beta-Mo2N, uniaxial strain ε = +0.75% along [100] by DFT (PBEsol) => mean density of states in a window of roughly ±0.2 eV centred on E_F 0.613 states/eV per atom, strain energy 0.059 meV atom⁻¹, uniaxial stress (tension positive) 4.690 GPa
Hf3ZrS5Se3 (Pm), +4.5% uniaxial strain along [100], other dimensions held by DFT-LDA => theoretical direct band gap 0.354 eV
γ-Si3N4 by PBE+D3 (remark: doubtful: it includes the strain energy of another functional's geometry) => formation enthalpy -1.07 eV per atom [experimental value: formation enthalpy -776 kJ/mol (powder, oxide melt drop solution calorimetry)]
BN (F-43m), at 1.5 GPa by HSE06@PBE => theoretical band gap E_g 5.87 eV [experimental value: BN (cubic, F-43m) at ambient pressure: band gap 6.0 eV]